formula, space group, functional, cell volume per atom [Å³/atom], experiment
Sb, No. 221, LAK, 31.7, volume = 31.55 Å³/atom (diffraction)
TaNbN2, Pmm2, PBEsol, 10.6, -